Computed values

Compound; Symmetry; Case; measured; Method; Average volume per atom [Å³/atom]
B4Ca2CoRh4; No. 69; -; -; DFT-r2SCAN; 12.9
Ge4Rh2Sr; No. 123; -; -; DFT-r2SCAN; 20.5
Al3Fe2Zn; No. 98; -; -; DFT-r2SCAN; 15.6
Ag4Se; P4/nmm; -; -; r2SCAN+rVV10; 18.4
B2N5Nb12; No. 8; spin polarization neglected; -; DFT-r2SCAN; 13.1
HMgN; No. 164; spin polarization neglected; HMgN (P6/m): volume 11.87 Å³/atom (300 K, diffraction); DFT-r2SCAN; 11.4
Cr6La6O17; No. 5; -; -; r2SCAN+U; 12.1
Bi3CoRh; No. 65; -; -; r2SCAN+rVV10; 23.8
Co3Fe2Ge; No. 164; -; -; DFT-r2SCAN; 11.6
NiS6Sb2Sn; No. 14; -; -; r2SCAN+rVV10; 21.4
Mn3Se5Si; No. 4; -; -; r2SCAN+rVV10; 24.9
Nb2PdSn2; C2/m; -; -; DFT-PBEsol; 19.3
TiGe3; I4/mmm; -; -; DFT-r2SCAN; 16.9
Be3HgO4; No. 121; -; -; r2SCAN+rVV10; 8.9
KO6RuSr3; No. 167; -; -; DFT-r2SCAN; 14.8
Co15Ni2Pd; P-31m; -; -; DFT-r2SCAN; 11.0
BaCrHfO6; No. 2; -; -; DFT-r2SCAN; 14.2
CuZr2N3; P-6m2; -; -; DFT-r2SCAN; 13.4
BeMgSe2; No. 10; -; -; r2SCAN+rVV10; 19.1
Cu5AlO4; P-1; -; -; DFT-r2SCAN; 10.6
K2Fe2O3; P21/c; -; -; r2SCAN+U; 15.3
FeHSe2; No. 29; -; -; DFT-r2SCAN; 16.7
N3Zn5; No. 164; -; -; DFT-r2SCAN; 13.2
BaIn2Se6Zr; No. 14; -; -; DFT-r2SCAN; 28.4